Calculated properties

Experiment gives Ce15B8N25 (R-3c) a = 14.5, c = 21.155 Å (diffraction). With HSEsol, we obtain for Ce15B8N25 [R-3c, #167] a unit cell dimension a of 14.095 angstrom and a c-axis length of 20.811 angstrom.